We ran HSEsol on cubic MgNi3C in Pm-3m, No. 221 and found that its net spin moment is 0.2 μB/atom.

When wakefieldite (CeVO4) is calculated with HSE06 (remark: in its own antiferromagnetic order), the net spin moment is 0.0 μB/atom.

We ran HSE06 on CdI2-type CoBr2 (remark: in its own antiferromagnetic order) and found that its net spin moment is 0.0 μB/atom.

We ran r2SCANh on orthorhombic GdMnO3 and found that its net spin moment is 0.6 μB/atom.

We ran r2SCAN+D4 on trigonal FeBr2 in P-3m1, No. 164 (remark: in its own antiferromagnetic order) and found that its net spin moment is 0.0 μB/atom. Measurements on FeBr2 (P-3m1) find a saturation moment per atom of 1.416 μB (in a saturating field, 4.2 K, magnetization above the metamagnetic transition at 3.15 T).

When AlB2-type MnB2 in P6/mmm, No. 191 is calculated with r2SCANh (remark: in its own antiferromagnetic order), the net spin moment is 0.0 μB/atom. In the lab, it shows a saturation moment per atom of 0.19 μB (per Mn atom, corrected for Mn3B4 impurity).

We ran HSE06 on CrS in C2/c (remark: in its own antiferromagnetic order) and found that its net spin moment is 0.0 μB/atom.

When Fe2MnGa in Fm-3m is calculated with HSE06+D3 (remark: in its own antiferromagnetic order), the net spin moment is 0.0 μB/atom.

We ran SCAN on tetragonal Zr2Ga in I4/mcm, No. 140 and found that its net spin moment is 0.0 μB/atom.

When cubic UO2 in Fm-3m, No. 225 is calculated with AM05, the net spin moment is 0.7 μB/atom.

When C15 NbCr2 in Fd-3m, No. 227 is calculated with rev-vdW-DF2, the net spin moment is 0.0 μB/atom.

We ran PBE0 on roaldite (Fe4N) and found that its net spin moment is 2.3 μB/atom. In the lab, Fe4N (Pm-3m) shows a saturation moment per atom of 1.74 μB (γ' perovskite-type, powder, 80 K, saturation magnetization).

We ran revPBE on cubic Ba2YbTaO6 in Fm-3m, No. 225 (remark: in its own antiferromagnetic order) and found that its net spin moment is 0.0 μB/atom.

We ran RPBE on cubic LaFe4Sb12 in Im-3, No. 204 and found that its net spin moment is 0.1 μB/atom.

We ran r2SCAN+U on perovskite RbMnF3 (remark: in its own antiferromagnetic order) and found that its net spin moment is 0.0 μB/atom.

We ran BLYP on Mo2S3 in P21/m and found that its net spin moment is 0.0 μB/atom.

We ran r2SCAN+D3 on 3R-CuFeO2 (remark: in its own antiferromagnetic order) and found that its net spin moment is 0.0 μB/atom. In experiments on it, the saturation moment per atom is 1.25 μB (delafossite, rhombohedral, powder, in a saturating field, 8 K, pulsed-field magnetization).

We ran GGA-PBE on orthorhombic BaMnF4 in Cmc2_1, No. 36 (remark: in its own antiferromagnetic order) and found that its net spin moment is 0.0 μB/atom.

We ran GGA-PBEsol on spinel CdCr2Se4 in Fd-3m, No. 227 and found that its net spin moment is 0.9 μB/atom. In experiments on it, the saturation moment per atom is 0.8543 μB (magnetometry).

When mullite-type BiMn2O5 is calculated with r2SCAN0 (remark: in its own antiferromagnetic order), the net spin moment is 0.0 μB/atom.

When thortveitite-type Mn2P2O7 in C2/m is calculated with r2SCAN+U (remark: in its own antiferromagnetic order), the net spin moment is 0.0 μB/atom.

When tetragonal CeB4 in P4/mbm, No. 127 is calculated with HSE06, the net spin moment is 0.2 μB/atom.

When monoclinic Li3NiCoMnO6 in C2, No. 5 is calculated with HSE06 (remark: in its own antiferromagnetic order), the net spin moment is 0.0 μB/atom.

We ran r2SCAN+D3 on alpha′-NaV2O5 (remark: in its own antiferromagnetic order) and found that its net spin moment is 0.0 μB/atom.

When L12 TaRh3 in Pm-3m is calculated with GGA-PBEsol, the net spin moment is 0.0 μB/atom.

When TiRh in P4/mmm is calculated with revPBE+D3, the net spin moment is 0.0 μB/atom.

When Cu2CoSnS4 in I-42m is calculated with optB86b-vdW (remark: in its own antiferromagnetic order), the net spin moment is 0.0 μB/atom.

When monoclinic CaCuP2O7 in P2_1/c, No. 14 is calculated with r2SCAN+D3 (remark: in its own antiferromagnetic order), the net spin moment is 0.0 μB/atom.

When FeTe2O5Br in P21/c is calculated with LAK, the net spin moment is 0.0 μB/atom.

We ran optB86b-vdW on orthorhombic CePt in Cmcm, No. 63 and found that its net spin moment is 0.3 μB/atom.

When monoclinic CuF2 is calculated with OFR2 (remark: in its own antiferromagnetic order), the net spin moment is 0.0 μB/atom.

We ran optB88-vdW on rhombohedral NiCO3 in R-3c, No. 167 (remark: in its own antiferromagnetic order) and found that its net spin moment is 0.0 μB/atom.